First-principles data

crystal & space group & experiment & method & result \\
\hline
TmAu3 & Pmmn & volume 18.83 Å³/atom (diffraction) & AM05 & V/N 18.6 Å3/atom \\
chiolite Al₃F₁₄Na₅ & - & formation enthalpy -7580 kJ/mol, or -3.57 eV/atom (298 K, thermochemical tables) & rVV10 & formation enthalpy -3.38 eV/atom \\
H-phase CSTi₂ & - & volume 12.49 Å³/atom (diffraction) & optB88-vdW & V/N 12.5 Å3/atom \\
CdP₂Si chalcopyrite & - & - & AM05 & V/N 21.0 Å3/atom \\